Computed values

[MACE-MPA-0 (machine-learned potential)] hexagonal ordered NiS0.5Se0.5 (P-6m2, no. 187): V/N = 14 Å³/atom
[PET-OMAD-S (machine-learned potential)] monoclinic VNbMo2 (P2/m, no. 10): V/N = 15 Å³/atom
[DFT (PBEsol)] stannite Cu2MnSnS4 (I-42m, no. 121): V/N = 20 Å³/atom
[SevenNet-0 (machine-learned potential)] tetragonal EuPd2Sn2 (P4/nmm, no. 129): V/N = 23 Å³/atom
[PET-OMat-S (machine-learned potential)] tetragonal NiSe (P42/mmc, no. 131), uniaxial strain ∥ [001]: -1.5%: V/N = 19 Å³/atom; vs experiment: unstrained NiSe (P63/mmc): volume = 15.55 Å³/atom (diffraction)
[PBE+D3(BJ)] monoclinic Bi4P3Cl3 (C2/m, no. 12), biaxial ε∥ = -2.25%, (001) plane: V/N = 25 Å³/atom
[r2SCAN+D3(BJ)] orthorhombic TaTe2 (Pnma, no. 62): V/N = 27 Å³/atom; vs experiment: TaTe2 (C2/m): volume = 26.32 Å³/atom (diffraction)
[DFT (PBE)] tetragonal Li2ZnCdP2 (P-4m2, no. 115), uniaxial strain ∥ [100]: +1%: V/N = 18 Å³/atom
[DFT (PBEsol)] BaSc2ZrO6 (P4/mmm): V/N = 13 Å³/atom
[DFT (PBEsol)] hexagonal BaVSe3 (P63/mmc, no. 194), in the ferromagnetic phase: V/N = 24 Å³/atom; vs experiment: BaVSe3 (P63/mmc): volume = 24.87 Å³/atom (diffraction)
[PET-MAD-S 1.6+D3(BJ) (machine-learned potential)] tetragonal LiTlSn2As4 (I-4, no. 82), pressure: 3 GPa: V/N = 26 Å³/atom
[DFT (PBEsol)] B2 LaMg (Pm-3m, no. 221), biaxial ε∥ = -1%, (110) plane: V/N = 30 Å³/atom; vs experiment: unstrained LaMg (Pm-3m): volume = 31.17 Å³/atom (diffraction)
[DFT (PBE)] tetragonal ordered Sc0.5In0.5N (P4/mmm, no. 123): V/N = 12 Å³/atom
[DFT-LDA] SnBi2P2I2 (R3m): V/N = 28 Å³/atom
[MACE-MPA-0+D3(BJ) (machine-learned potential)] trigonal Zn2SbI (P3m1, no. 156): V/N = 32 Å³/atom
[DFT (PBEsol)] rhombohedral ordered Ga0.5Al1.5O3 (R32, no. 155): V/N = 9 Å³/atom